DFT results

| crystal | symmetry | functional | enthalpy of formation [eV/atom] | lab value |
|---|---|---|---|---|
| hexagonal InMg3Sr | P63/mmc | r2SCAN | -0.08 | - |
| monoclinic Cu2O5PtRu | Pm | r2SCAN | -0.80 | - |
| cubic HfRb2TaTe6 | Fm-3m | r2SCAN+rVV10 | -0.67 | - |
| tetragonal CaCoMgS4Sn | I-4m2 | r2SCAN | -1.11 | - |
| monoclinic O7Si2Ti2 | P21/c | r2SCAN+U | -3.15 | - |
| monoclinic O7Sr3 | C2 | r2SCAN | -1.82 | - |
| tetragonal As4Ba3Fe4P2Zn2 | I4mm | r2SCAN | -0.76 | - |
| trigonal Bi2Ge2Te5 | - | vdW-DF3-opt2 | -0.14 | formation enthalpy = -210 kJ/mol (powder, 298 K, EMF of concentration cells) |
| ScMg2Si2 | P21/c | r2SCAN | -0.39 | - |
| monoclinic Fe5S8 | P2 | r2SCAN+rVV10 | -0.39 | - |
| hexagonal AsCu2F | P63/mmc | r2SCAN+rVV10 | -0.50 | - |
| monoclinic GeLaO6P | P21/c | r2SCAN+rVV10 | -2.71 | - |
| trigonal B2GaPt2 | P-3m1 | r2SCAN | -0.20 | - |
| trigonal Mg6Mo2O9 | P-31m | r2SCAN+U | -2.69 | - |
| SrMoSiO6 | Pc | r2SCAN | -2.81 | - |
| orthorhombic F5Mn2 | Cmcm | r2SCAN+U | -2.85 | - |